Computed values

As measured, Ba (Im-3m) has a volume of 63.44 Å³/atom (300 K, diffraction). At the PBEsol level, bcc barium metal shows an average volume per atom of 58.0 Å3/atom.